| Formula | Symmetry | Case | Method | Result | experiment |
|---|---|---|---|---|---|
| monoclinic Al2GaPAs2 | Cm | - | r2SCAN | volume 22.0 Å³ per atom | - |
| hcp titanium(0001) surface | - | 20.9 Å thin film | r2SCAN | work function 4.55 eV | work function = 4.45 eV ((0001) face) |